| crystal | space group | case | method | result | experiment |
|---|---|---|---|---|---|
| Cs2Na2HfS4 | C222 | - | HSE06 hybrid DFT | calculated E_g^dir 4.136 eV; orientationally averaged effective hole mass (harmonic average) 1.874 mₑ | - |
| BaSr2CaZr2Ti2O12 | R3m | - | HSE06 hybrid DFT | calculated E_g^dir 4.058 eV | - |
| C6H8N2O2 | P21/c | under biaxial strain of -1.2% in the (001) plane | RS-DDH | calculated E_g^dir 4.552 eV | - |
| MgZn2O3 | P-3m1 | +1.6% equibiaxial strain in (0001), other strain components zero | HLE16 | calculated E_g^dir 2.954 eV | MgZn2O3 (alloy, P63mc): band gap 3.99 eV (film, optical transmission) |
| Se (selenium) | C2221 | -0.5% [100] uniaxial strain | CAM-B3LYP | calculated E_g^dir 4.741 eV | unstrained Se (P3221): smallest direct gap 1.95 eV (at an unstated temperature) |
| Li2InAlSSe3 | P1 | - | HSE06 hybrid DFT | calculated E_g^dir 3.400 eV; median energy of optical transitions 7.117 eV | - |
| Na3PS4 (sodium thiophosphate) | Pmn21 | - | HSE06 hybrid DFT | calculated E_g^dir 4.053 eV | Na3PS4 (P-421c): band gap 4.05 eV (powder, UV-vis diffuse reflectance) |
| IrAsTe | Pca21 | -1.5% uniaxial strain along [010] | DFT (PBEsol) | calculated E_g^dir 1.157 eV | - |
| Cd6S2SeTe3 | P3m1 | +2% uniaxial strain along [0001] | SOGGA11-X | calculated E_g^dir 2.418 eV | - |
| alpha-tungsten hexachloride | - | shear strain of +2.25% between the [1-100] and [11-20] directions | HSE06+D3 | calculated E_g^dir 2.853 eV; energy difference ΔE with respect to the unstrained lattice 0.139 meV per atom; tangential stress 0.071 GPa | - |
| In2Ga2SSe5 | Cm | - | HSE06+D3(BJ) | calculated E_g^dir 1.048 eV | - |
| Li12As2BiP | Imm2 | -2.4% [010] uniaxial strain | PBE0-1/3 | calculated E_g^dir 3.025 eV | - |
| CaGe2S3 | I4/mmm | - | DFT-LDA | calculated E_g^dir 0.380 eV | - |
| CsRb3P2Br10 | Pmm2 | at the lattice parameters of CsRb3P2Cl10 | r2SCAN meta-GGA | calculated E_g^dir 2.629 eV | - |
| cinnabar mercury telluride | - | - | HSE06 hybrid DFT | calculated E_g^dir 1.460 eV; median energy of optical transitions 3.691 eV | HgTe (zincblende, F-43m): band gap 0.0 eV (298 K, zero-gap, direct) |
| BeZn3TeS3 | Amm2 | - | PBEsol0 | calculated E_g^dir 3.011 eV; median energy of optical transitions 7.497 eV | - |
| KVCl6 | F-43m | +2% [111] uniaxial strain | DFT (PBEsol) | calculated E_g^dir 0.728 eV | - |
| MgHgSe2 | P-4m2 | - | HSE06 hybrid DFT | calculated E_g^dir 1.331 eV | - |
| RhC6N6H3 | P-31m | - | DFT (PBEsol) | calculated E_g^dir 5.431 eV | - |
| Rb2Cu2STe | Amm2 | +3% uniaxial strain along [010] | DFT (PBEsol) | calculated E_g^dir 1.311 eV | - |
| BaGa4O7 | Pmn21 | under biaxial strain of -0.5% in the (001) plane | DD-r2SCANH | calculated E_g^dir 6.114 eV | - |
| BaTi2O5 | C2/m | - | HSE06 hybrid DFT | calculated E_g^dir 3.865 eV | - |
| LaMoN3 | P21/m | - | rev-vdW-DF2 | calculated E_g^dir 1.397 eV | - |
| BeMg2SeTe2 | Imm2 | +2.4% equibiaxial strain in (010), other strain components zero | HSEsol | calculated E_g^dir 2.578 eV; median energy of optical transitions 5.930 eV | - |